Computed values

LDA predicts that L12 TiAl<sub>3</sub> (space group Pm-3m) (-3% strain along the [110] axis, no transverse cell relaxation) has a density of states within about 0.2 eV of the Fermi energy of 0.564 states/eV per atom, an average v<sub>F</sub> of 5.252 10⁵ m/s, an elastic strain energy of 11.43 meV per atom and a σ<sub>uniaxial</sub> (tensile > 0) of -8.076 GPa.
PBEsol gives La<sub>2</sub>NiAuGe<sub>4</sub> (space group Amm2) a density of states within about 0.2 eV of the Fermi energy of 0.363 states/eV per atom.
r2SCAN+rVV10 gives LiNi2Al (space group P4/mmm) (on the lattice of MgNi2Al) a density of states within about 0.2 eV of the Fermi energy of 0.450 states/eV per atom and an average v<sub>F</sub> of 4.933 10⁵ m/s.
r2SCAN gives Ti2PtCuAl2 (space group P-6m2) (-0.8% uniaxial strain along [1-100]) a density of states within about 0.2 eV of the Fermi energy of 0.819 states/eV per atom, an elastic strain energy of 0.681 meV per atom and a σ<sub>uniaxial</sub> (tensile > 0) of -1.622 GPa.
r2SCAN+SOC predicts that Nb<sub>4</sub>C<sub>3</sub>P (space group R-3m) has a density of states within about 0.2 eV of the Fermi energy of 0.401 states/eV per atom.
r2SCAN predicts that Nb<sub>2</sub>Al (space group I4/mmm) has a density of states within about 0.2 eV of the Fermi energy of 1.018 states/eV per atom, an average v<sub>F</sub> of 2.789 10⁵ m/s, a Voigt–Reuss–Hill shear modulus of 48.65 GPa, an E<sub>VRH</sub> of 132.2 GPa, a second-order elastic constant C<sub>11</sub> of 218.9 GPa and a second-order elastic constant C<sub>12</sub> of 150.8 GPa.
PBEsol predicts that Y<sub>2</sub>Pt<sub>6</sub>Al (space group C2/m) has a density of states within about 0.2 eV of the Fermi energy of 0.442 states/eV per atom.
PBEsol predicts that Co<sub>8</sub>Ag (space group I4/mmm) has a density of states within about 0.2 eV of the Fermi energy of 1.177 states/eV per atom, a degree of spin polarisation around E<sub>F</sub> of -73.60 % and a highest spin moment of any atom of 1.767 Bohr magnetons.
MS2 predicts that W<sub>2</sub>Co<sub>3</sub>Ag<sub>3</sub> (space group Amm2) (pressurized to 7.5 GPa) has a density of states within about 0.2 eV of the Fermi energy of 0.962 states/eV per atom.
MS2 gives AgRu (space group Pm-3m) a density of states within about 0.2 eV of the Fermi energy of 1.436 states/eV per atom, an average v<sub>F</sub> of 3.734 10⁵ m/s and a ΔE relative to P4/mmm of 256.3 meV per atom.
r2SCAN gives Y<sub>2</sub>AuMg (space group Fm-3m) ((111)-plane biaxial strain: +2%, cell clamped out of plane) a density of states within about 0.2 eV of the Fermi energy of 0.710 states/eV per atom, an average v<sub>F</sub> of 4.171 10⁵ m/s, an elastic strain energy of 9.137 meV per atom and an average in-plane stress (σ<sub>xx</sub> + σ<sub>yy</sub>)/2 (tensile > 0) of 2.851 GPa.
TASK predicts that CoNi (space group P-3m1) has a density of states within about 0.2 eV of the Fermi energy of 0.863 states/eV per atom, an average v<sub>F</sub> of 3.483 10⁵ m/s, a degree of spin polarisation around E<sub>F</sub> of -72.17 % and a highest spin moment of any atom of 1.848 Bohr magnetons. Experimentally, CoNi (alloy, Fm-3m) has an ordered moment of 1.8 μB (for Co, neutron diffuse scattering).
HSE06 gives Zn<sub>2</sub>Cd<sub>2</sub>S<sub>2</sub>TeSe (space group P4/mmm) a density of states within about 0.2 eV of the Fermi energy of 0.096 states/eV per atom.
OFR2 gives KPbTa2O6 (space group Fm-3m) a density of states within about 0.2 eV of the Fermi energy of 0.250 states/eV per atom.
r2SCAN predicts that Co2IrSi2 (space group P3m1) has a density of states within about 0.2 eV of the Fermi energy of 0.643 states/eV per atom, a degree of spin polarisation around E<sub>F</sub> of -37.92 % and a highest spin moment of any atom of 2.136 Bohr magnetons.
AM05 gives La<sub>2</sub>OsFeSi<sub>4</sub> (space group Amm2) a density of states within about 0.2 eV of the Fermi energy of 0.596 states/eV per atom.